compound; space group; system; method; calculated smallest direct gap [eV]; expt.
boron nitride; F-43m; +1.2% [110]/[001] shear strain; GFN1-xTB (tight binding); 9.664; BN (hexagonal layered, P63/mmc): smallest direct gap = 6.36 eV (film, 300 K, photocurrent excitation spectroscopy)